Simulation summary

Bi2S2Te (space group I41md); HSE06@PBE; calculated E_g 1.75 eV
Na8Ti3SnO12 (space group C2), at 8 GPa; PBE+U; calculated E_g 3.55 eV
ScVSn2 (space group Pmn2_1), spins alternating (001) planes; DFT-PBEsol; calculated E_g 0.00 eV
brookite (titanium dioxide), +5.4% shear strain between [010] and [001]; PW91; calculated E_g 2.39 eV; vs experiment: unstrained TiO2 (brookite, Pbca): band gap = 3.2 eV
Cs2PbSnI6 (space group P4/m), at 4 GPa; revPBE+D3(BJ); calculated E_g 0.00 eV; vs experiment: Cs2PbSnI6 (alloy, Pnma): band gap = 1.35 eV (film, optical absorption onset)
Cd4ZnSe5 (space group I-4m2), +0.8% uniaxial strain along [001]; mBJ; calculated E_g 1.98 eV
cuprite cuprous oxide, +2.4% biaxial strain in the (111) plane, other dimensions held; HSEsol; calculated E_g 1.90 eV; vs experiment: unstrained Cu2O (Pn-3m): band gap = 2.1 eV (direct)
Ga2AlPAs2 (space group Imm2), +1% biaxial strain in the (001) plane; GW (G0W0@PBEsol); calculated E_g 1.78 eV
PbGe5C2 (space group P3m1), at 4 GPa; GFN1-xTB (tight binding); calculated E_g 0.00 eV
GaIn4P4As (space group R3m); HSE03; calculated E_g 0.72 eV
magnesium tungstate (space group I4_1/amd); DFT-PBE; calculated E_g 4.51 eV; vs experiment: MgWO4 (P2/c): band gap = 4.95 eV (77 K, excitation threshold of thermally stimulated luminescence)
Co4FePt3 (space group I4/mmm); DFT-PBE; calculated E_g 0.00 eV
pyrochlore lanthanum dititanate (space group Fd-3m), +1% biaxial strain in the (001) plane; hybrid DFT (HSE06); calculated E_g 4.36 eV; vs experiment: unstrained La2Ti2O7 (monoclinic perovskite, P21): band gap = 3.8 eV
WMoS2Se2 (space group P3m1), +3% biaxial strain in the (0001) plane; rSCAN; calculated E_g 0.48 eV; vs experiment: WMoS2Se2 (alloy, P63/mmc): optical gap = 1.74 eV (nanostructure, UV-Vis absorbance)
SnSi4C5 (space group P3m1), -0.75% biaxial strain in the (0001) plane; HSE06@PBE; calculated E_g 1.62 eV
K3LiO2 (space group Pn-3m), at 4 GPa; DFT-PBEsol; calculated E_g 1.88 eV
PbSi4C5 (space group I-4); PBE0@PBE; calculated E_g 3.40 eV
gamma-germanium nitride, +1.5% biaxial strain in the (001) plane, other dimensions held; DFT (r2SCAN); calculated E_g 2.38 eV
B3 zinc oxide, -1.5% uniaxial strain along [111]; GW (G0W0@LDA); calculated E_g 2.15 eV; vs experiment: unstrained ZnO (zinc blende, F-43m): band gap = 3.27 eV
TiNiSi (space group F-43m), -3.6% biaxial strain in the (110) plane, other dimensions held; DFT (r2SCAN); calculated E_g 0.82 eV
HfReS3Se (space group P3m1), +4.5% shear strain between [1-100] and [0001]; DFT (LDA); calculated E_g 0.00 eV
BiSbSeTe2 (space group R3m); GW (G0W0@PBE) (remark: doubtful: the gap is so narrow that the bands may be crossed or inverted); calculated E_g 0.12 eV
In2PAs (space group P-4m2), +2% uniaxial strain along [100]; DFT-PBE; calculated E_g 0.00 eV
gallium nitride; HSE06@PBE; calculated E_g 3.21 eV; vs experiment: band gap = 3.39 eV (2H, direct)